When CdZnSSe (P3m1) (external pressure of 6 GPa) is calculated with PBE0, the calculated minimum vertical band gap is 2.533 eV. As measured, Cd0.5Zn0.5S0.5Se0.5 (wurtzite, P63mc) has a band gap of 2.45 eV (film, 300 K, optical transmission).

When Ge3Sn (P-3m1) (+0.8% (0001) biaxial strain) is calculated with DFT-PBE, the volume per atom is 27.2 A^3/atom.